First-principles data

Task: estimate the r2SCAN meta-GGA result for KTaMoO6 (space group Pnma).
Answer: self-trapped electron level depth 2.05 eV, self-trapping energy E_ST for electrons 0.92 eV and E_ST (electron localised on a metal or metalloid) 0.92 eV

Q: What does r2SCAN meta-GGA give for Ba16O15(O2) (space group I4/mmm) (no spin)?
A: The crystal density is 5.92 g/cm³ and the cohesive energy is 5.14 eV/atom.

Task: estimate the r2SCAN+rVV10 result for KNaSr3Ir8Si8 (space group P4/nmm, no. 129).
Answer: equilibrium crystal shape (ECS) elongation 1, ECS flatness 12.12, fraction of the Wulff shape covered by the predominant {hkl} family 87 %, weighted surface energy of the Wulff shape 0.34 J/m2 and sphericity of the equilibrium crystal shape 0.40

Q: What does r2SCAN+rVV10 give for EuBi6Ge5Te15(0001) (space group P31m, no. 157)?
A: The surface energy is 0.1 J/m2.

Task: estimate the r2SCAN+rVV10 result for Cs2BaIn4B4N4 (space group P-6m2, no. 187).
Answer: crystal density 4.42 g/cm³, energy relative to competing phases 54 meV per atom, cohesive energy 4.82 eV/atom and D(E_F) 0.38 per eV per atom

Q: What does r2SCAN meta-GGA give for Zr15Ni16Sn14Sb2 (space group I-42m)?
A: The E_f is -0.7 eV/atom.

Task: estimate the r2SCAN+U+rVV10 result for titanium oxide sulfate (TiO(SO4)) (space group P4/n, no. 85).
Answer: shear modulus 61 GPa and Young's modulus 143 GPa

Q: What does r2SCAN+rVV10 give for Hf3Si4Se2 (space group I4/mmm, no. 139)?
A: The weighted surface energy of the Wulff shape is 0.76 J/m2, the fraction of the Wulff shape covered by the predominant {hkl} family is 70 %, the ECS flatness is 4.49, the equilibrium crystal shape (ECS) elongation is 1, the sphericity of the equilibrium crystal shape is 0.64 and the 5 nm particle formation energy is -0.733 eV/atom.

Q: What does r2SCAN meta-GGA give for GdTi4C2O4 (space group P2/c, no. 13)?
A: The E_f is -2.5 eV/atom.

Task: estimate the HSE06 hybrid DFT result for Mg2RuCl6 (space group C2/m).
Answer: calculated smallest valence-to-conduction band separation at the same k-point 3.68 eV and calculated fundamental gap including spin–orbit effects 3.64 eV

Task: estimate the r2SCAN meta-GGA result for lanthanum orthotellurate (La2TeO6) (space group P1, no. 1).
Answer: volume 15 Å3/atom

Task: estimate the r2SCAN+rVV10 result for scandium zirconium sulfide (Sc4Zr9S24) (space group P-3m1, no. 164).
Answer: total magnetic moment per atom 0.0 μB per atom

Q: What does r2SCAN+rVV10 give for Ra2P2S6 (space group P31m, no. 157)?
A: The volume is 26 Å3/atom.

Task: estimate the r2SCAN meta-GGA result for HfTi3C3N (space group P21/m, no. 11).
Answer: crystal density 7.30 g/cm³, energy relative to competing phases 33 meV per atom, cohesive energy 7.25 eV/atom and D(E_F) 0.16 per eV per atom

Q: What does r2SCAN+rVV10 give for lithium barium aluminum silicide (LiBa2AlSi2) (space group P-4m2, no. 115)?
A: The total magnetic moment per atom is 0.0 μB per atom.

Q: What does r2SCAN meta-GGA give for W2Be (space group I4/mcm)?
A: The total magnetic moment per atom is 0.0 μB per atom.

Q: What does DD-r2SCANH give for farringtonite (magnesium orthophosphate)?
A: The calculated bandgap energy is 9.8 eV.

Q: What does HSE06 hybrid DFT give for Na5WSbSe2S6 (space group I-4, no. 82)?
A: The calculated smallest valence-to-conduction band separation at the same k-point is 2.52 eV.

Q: What does r2SCAN meta-GGA give for the (112) facet of SrAu2Al2 intermetallic (space group P4/nmm, no. 129)?
A: The r2SCAN E_ads(NH3, molecular) is -0.82 eV.

Task: estimate the r2SCAN+rVV10 result for Ca3Sc8In3Se8S8(0001) (space group R-3m, no. 166).
Answer: surface energy 0.2 J/m2

Task: estimate the r2SCAN meta-GGA result for elemental iron (Fe) (space group Cm, no. 8).
Answer: volume 12 Å3/atom
Experiment gives Fe (Im-3m) a volume of 11.73 Å³/atom (diffraction).

Q: What does r2SCAN meta-GGA give for hafnium niobium carbide (Hf6Nb2C7) (space group Fm-3m, no. 225)?
A: The E_surf for the lowest-energy termination of the most easily formed face is 1.76 J/m2 and the electron work function for the energetically most favorable surface orientation and termination is 3.40 eV.

Task: estimate the r2SCAN meta-GGA result for the (13-1) facet of Zr2Ni6Rh intermetallic (space group C2/m, no. 12).
Answer: WF 4.1 eV

Q: What does r2SCAN+rVV10 give for Cu2CdGeTeSe3(001) (space group Cm, no. 8) (remark: from the mean of two faces 0.3 eV apart)?
A: The electron affinity (semilocal DFT) is 4.61 eV and the VBM depth below vacuum (semi-local functional) is 4.74 eV.